Calculated properties

ScNi2In (Immm) by SevenNet-0 (machine-learned potential) → volume 15 Å³/atom
BeAl2SiN4 (I-42m) by HSE06 → CBM effective mass 0.36 m0
SrYIn4 (I-4m2) by PBEsol → volume 29 Å³/atom
Sc2InN3 (P2_1/m) by r2SCAN → bulk elastic modulus 203 GPa
Cd2GeS4 (I-4) by PET-MAD-S 1.6 (machine-learned potential) → ΔEf -0.7 eV/atom
GaCl2Br (C2/m), pressure: 6 GPa by rVV10 → frequency of the lowest Γ-point optical mode (negative values denote imaginary frequencies) -44.84 cm^-1
In2SnGeS4 (P2/m) by r2SCAN → Debye temperature ΘD from the average sound velocity 264.5 K
GeSi3 (R-3m) by r²SCAN+rVV10 → volume 21 Å³/atom
Cu3Au-type Mn3Ge, uniaxial strain ∥ [001]: +1.2% by HSE06 → net spin moment 3.2 μB/atom; vs expt.: unstrained Mn3Ge (D0_22, I4/mmm): saturation moment per atom = 0.23 μB (298 K, composition Mn3.4Ge)
Bi2SO6 (C2/c) by MACE-MPA-0+D3(BJ) (machine-learned potential) → Voigt–Reuss–Hill shear modulus 42.69 GPa, E_VRH 115.7 GPa, ν (Hill average) 0.355, speed of sound (longitudinal, polycrystalline) 4.926 km s⁻¹, transverse wave speed cT in a polycrystalline solid 2.334 km s⁻¹, Debye temperature ΘD from the average sound velocity 333.7 K
Cr3FeAl4 (P4/mmm) by PET-OMat-S (machine-learned potential) (remark: not the ground state) → Voigt–Reuss–Hill shear modulus 78.01 GPa, E_VRH 193.2 GPa, elastic constant C11 187.5 GPa, elastic constant C12 88.86 GPa, elastic constant C13 96.09 GPa, elastic constant C33 172.0 GPa
CuV2O6 (copper(II) metavanadate) (P-1), uniaxial strain ∥ [001]: +0.5% by r2SCAN → largest atomic spin magnetic moment 0.663 μ_B, strain energy 0.067 meV atom⁻¹, σ (uniaxial, tension positive) 0.343 GPa; vs expt.: unstrained CuV2O6 (triclinic, P-1): ordered moment = 0.7 μB (for Cu, 0 K, powder neutron diffraction with NMR extrapolation)
Rb2K2SrCa3Sb4 (Fmm2) by PBEsol (remark: doubtful) → CBM effective mass 0.23 m0
AgZn2InSe4 (I-42m) by TM → volume 25 Å³/atom
NbGeAs (P4/nmm) by r2SCAN → ΔEf -0.5 eV/atom
WIr2Si2 (P-3m1) by PET-MAD-S 1.6 (machine-learned potential) (remark: doubtful: it relaxed to a cell whose proportions differ from the given one's by over 8%) → bulk elastic modulus 207 GPa
BeZn3O4 (P-4m2) by HSE06+BSE → n_BSE(589 nm) 2.094
MgZn2As2 (P-3m1) by TM (remark: doubtful: the cell isn't fully relaxed) → CBM effective mass 0.18 m0
FeGaSi (F-43m) by PET-OMat-S (machine-learned potential) (remark: without LO-TO splitting) → highest phonon wavenumber at q = 0 (without LO–TO splitting) 285 cm^-1
KRhS2 (R-3m) by PET-OMat-S (machine-learned potential) → ΔEf -0.5 eV/atom
Y2Zn2Te (P-6m2) by PET-OMat-S (machine-learned potential) → ΔEf -0.8 eV/atom
kesterite CZGS (I-4), -1.5% isotropic strain within the (110) plane by r2SCAN → volume 18 Å³/atom
Li3RhO4 (Cmmm), -2% biaxial strain in the (010) plane by PET-OMat-S (machine-learned potential) → maximum phonon frequency at Γ (simulation cell) 627.4 cm^-1, strain energy 3.418 meV atom⁻¹, average in-plane stress (tensile positive) -3.180 GPa
KAgCdSeS (P-1) by r²SCAN+D4 → CBM effective mass 0.38 m0
Rh2CuAl3 (P3m1) by PET-MAD-S 1.6 (machine-learned potential) → elastic constant C44 64.82 GPa, ν (Hill average) 0.280, speed of sound (longitudinal, polycrystalline) 5.726 km s⁻¹, transverse wave speed cT in a polycrystalline solid 3.164 km s⁻¹, Debye temperature ΘD from the average sound velocity 435.6 K
CN (Pnnm) by r²SCAN+D3(BJ) → average high-frequency dielectric constant 5.041, long-wavelength index of refraction (isotropic average) 2.245; vs expt.: CN (Pbca): refractive index = 1.462 (film, at 670 nm, 100 K, two-laser interferometry)
Ti3N (R-3c) by GFN1-xTB (tight binding) → frequency of the lowest Γ-point optical mode (negative values denote imaginary frequencies) 160.8 cm^-1
Na4BaP2 (R-3m) by PET-MAD-S 1.6 (machine-learned potential) → frequency of the lowest Γ-point optical mode (negative values denote imaginary frequencies) 67.62 cm^-1
Cd4S2SeTe (P3m1) by PBEsol → calculated electronic band gap 0.0 eV
MnCo3Ga4 (P4/mmm), uniaxially strained by +3% along [001], zero transverse strain by HSE06 → net spin moment 0.9 μB/atom
rock-salt lead(II) telluride (Fm-3m), uniaxially strained by +2.25% along [110], zero transverse strain by DSH → calculated electronic band gap 0.9 eV; vs expt.: unstrained PbTe (Fm-3m): band gap = 0.3 eV (298 K)
Mg2CdZnSe4 (Amm2) by OFR2 → ΔEf -1.0 eV/atom